1. In2S4Te (space group #12), -0.75% biaxial strain in the (001) plane: DFT (LDA) (remark: without LO-TO splitting) maximum zone-center phonon frequency (no LO-TO splitting) 350 cm-1
2. beta1-Cu3Al (space group Fm-3m), +1% uniaxial strain along [001]: PET-OMAD-S (machine-learned potential) E_strain 0.026 meV atom⁻¹, uniaxial stress (+ tensile, − compressive) 0.056 GPa
3. Pd3In2 intermetallic (space group #139): DFT-HSE06 wavenumber of the lowest-lying optical phonon at the Brillouin zone centre (negative if imaginary) 84.16 cm-1
4. iridium zinc silicide Ir2ZnSi (space group #123): DFT-HSE06 B_0 234 GPa
5. Au3Ni (space group P63/mmc): r2SCAN+rVV10 formation enthalpy 0.11 eV per atom
6. PtTe2 (space group P-3m1), +0.75% shear strain between [1-100] and [11-20]: PET-MAD-S 1.6 (machine-learned potential) E_strain 0.161 meV atom⁻¹, τ 0.272 GPa
7. Ba3Ca intermetallic (space group #225): HSE03 calculated VBM–CBM gap 0.00 eV
8. BaP (space group Immm): DFT-PBEsol (remark: without LO-TO splitting) maximum zone-center phonon frequency (no LO-TO splitting) 432 cm-1
9. CaS (space group P63/mmc): DD-PBE0 calculated VBM–CBM gap 4.01 eV [measured: CaS (Fm-3m): band gap = 4.41 eV]
10. lead tin telluride Pb4SnTe5 (space group #166), -3% biaxial strain in the (0001) plane: DFT-r2SCAN calculated smallest valence-to-conduction band gap at the same k-point 0.645 eV [measured: Pb0.8Sn0.2Te (alloy, Fm-3m): band gap = 0.21 eV (300 K, p-type, electrolyte contact, near-surface region, capacitance-voltage extrapolation)]
11. barium aluminum arsenide BaAl2As2 (space group #166), on the lattice of BaGa2As2: DFT-r2SCAN mean NN distance 2.684 Å, avg. NN distance at the Al site (4 neighbors) 2.550 Å
12. L10 GaTi: DFT-PBEsol formation enthalpy -0.53 eV per atom
13. potassium copper hydride KCuH2 (space group #122): PBEsol+D3(BJ) atomic volume 12.1 Å³ per atom
14. AsNbPTa (space group #25), -1% biaxial strain in the (001) plane: DFT-PBEsol wavenumber of the lowest-lying optical phonon at the Brillouin zone centre (negative if imaginary) 70.79 cm-1
15. Cd2Hg2S2SeTe (space group #6), +2% uniaxial strain along [010]: Hartree-Fock atomic volume 31.3 Å³ per atom
16. Pd7Al (space group Fm-3m): GFN1-xTB (tight binding) atomic volume 15.4 Å³ per atom
17. GeSiTi (space group #44): DFT (LDA) mean density of states in a window of roughly ±0.2 eV centred on E_F 0.499 states/eV per atom, mean Fermi speed 5.790 10⁵ m/s
18. CuGeF6 (space group P-1): DFT-r2SCAN atomic volume 11.7 Å³ per atom
19. lead selenide PbSe2 (space group #140), +1.5% biaxial strain in the (001) plane: DFT-r2SCAN cell parameter a 6.574 Å, lattice parameter c 7.702 Å, density ρ 7.288 g/cm^3, mean NN distance 2.662 Å, shortest Pb–X distance (X in the first shell) 3.224 Å, longest Pb–neighbour distance in the first coordination sphere 3.224 Å [measured: unstrained PbSe2 (I4/mcm): a = 6.427, c = 7.703 Å (powder X-ray diffraction)]
20. RhPd3 intermetallic (space group #139), on the lattice of RhCu3: DFT-PBEsol calculated VBM–CBM gap 0.00 eV
21. α-NiS: AM05 mean density of states in a window of roughly ±0.2 eV centred on E_F 0.597 states/eV per atom
22. silver lead iridium hydride AgPbIrH6 (space group #156): DFT-PBEsol CBM effective mass 0.63 m₀
23. Ba2VO4 (space group I4/mmm): DFT-PBEsol mean density of states in a window of roughly ±0.2 eV centred on E_F 0.393 states/eV per atom, spin polarization ratio near the Fermi energy 82.85 %, maximum local spin moment 0.619 μ_B
24. magnesium rhodium copper boride MgRh2CuB (space group #123): SevenNet-l3i5 (machine-learned potential) G_VRH 52.40 GPa, Hill-averaged Young's modulus 142.0 GPa, stiffness matrix element C11 302.2 GPa, stiffness matrix element C12 126.5 GPa, stiffness matrix element C13 81.10 GPa, stiffness matrix element C33 293.6 GPa